Crystal	Symmetry	System	Theory	Remark	Result	observed
P-AuBr	-	-	r²SCAN+SOC	-	undoped conductivity over relaxation time (a, 900 K) 0.00032 ×10¹⁸ per Ω m s; undoped conductivity over relaxation time (c, 900 K) 0.00013 ×10¹⁸ per Ω m s	-
Na3P3O6N3H3·H2O	#5	free carriers (electrons)	HSE06+SOC	-	highest power factor over relaxation time (300 K) 3.0 ×10¹⁰ W/(m K² s); highest power factor over relaxation time (600 K) 8.4 ×10¹⁰ W/(m K² s); highest power factor over relaxation time (900 K) 15 ×10¹⁰ W/(m K² s)	-
MgSrSi2	#62	-	r2SCAN	-	mean on site force constant (Sr) 72 N/m; mean on site force constant (Mg) 79 N/m; mean on site force constant (Si) 115 N/m	-
CdCl2-type MgCl2	-	-	r²SCAN+rVV10	-	isochoric specific heat at 298 K 0.718 J/(g K)	-
SnHgCu2TeSe3	#8	-	r²SCAN+SOC	The undoped crystal's own electrons and holes change the coefficient by 10 μV/K or more up to 10²⁰ per cm³ at 300 K, up to 10²⁰ at 600 K and up to 10²⁰ at 900 K, and the second set's often at heavier doping and lower temperature too. Those values, of which some even have their sign reversed, hang on the overlap, and on giving electrons and holes the same relaxation time. r2SCAN can close a real gap	undoped conductivity over relaxation time (third, 300 K) 2.0 ×10¹⁸ per Ω m s; undoped conductivity over relaxation time (third, 600 K) 4.0 ×10¹⁸ per Ω m s; undoped conductivity over relaxation time (third, 900 K) 6.8 ×10¹⁸ per Ω m s	-
BeHg3S4	#121	-	r2SCAN	-	rms displacement at 298 K (Hg, c) 0.166 Å; rms displacement at 298 K (Hg, perpendicular to c) 0.167 Å; rms displacement at 298 K (Be, c) 0.109 Å; rms displacement at 298 K (Be, perpendicular to c) 0.110 Å; rms displacement at 298 K (S, c) 0.113 Å; rms displacement at 298 K (S, perpendicular to c) 0.113 Å	-
RhBiSe	#198	at 300 K	r2SCAN	-	frequency below which heat is carried in 100 nm grains (50%) 61 cm-1; frequency below which heat is carried in 100 nm grains (90%) 154 cm-1	-
RbCoF3	Pm-3m	-	r²SCAN+U and HSE06	-	electronic permittivity 2.37; ionic permittivity 3.82; refractive index 1.54; birefringence 0.000; reflectance below the gap 0.045; electronic polarisability 5.24 Å³ per formula unit	electronic permittivity 2.18 (infrared reflectivity fit), refractive index 1.511 (at 589 nm)
BaPtTeO6	P312	-	r2SCAN	-	elastic constant (C11) 201 GPa; elastic constant (C12) 109 GPa; elastic constant (C13) 60.1 GPa; elastic constant (C33) 122 GPa; elastic constant (C44) 36.6 GPa; elastic constant (C15) -13.9 GPa	-
antiperovskite Sc3InN	Pm-3m	-	r2SCAN	-	plasma energy 3.0 eV; root mean square Fermi speed 0.36 ×10⁶ m/s; coupling weighted logarithmic mean phonon energy 30 meV; coupling weighted root mean square phonon energy 35 meV; lambda times mean square phonon energy 210 meV²; phonon energy below which half of lambda lies 29 meV	-
AlCl3	#12	-	r²SCAN+rVV10	-	mean on site force constant (Al) 173 N/m; mean on site force constant (Cl) 107 N/m	-
BaCo2P2O8	#148	at 300 K	r²SCAN+U	-	lattice thermal conductivity within one 100 nm grain (a) 3.7 W/(m K); lattice thermal conductivity within one 100 nm grain (b) 3.7 W/(m K); lattice thermal conductivity within one 100 nm grain (c) 1.4 W/(m K)	-